First-principles data

compound & space group & system & theory & volume [Å3/atom] & experimental value \\
\hline
inverse spinel Cd2SnO4 & Imma & - & PBEsol & 13.9 & Cd2SnO4 (Pbam): volume = 12.51 Å³/atom (diffraction) \\
Nb$_{5}$Pd & Cmmm & -2% isotropic strain within the (010) plane & r²SCAN+D3(BJ) & 16.8 & - \\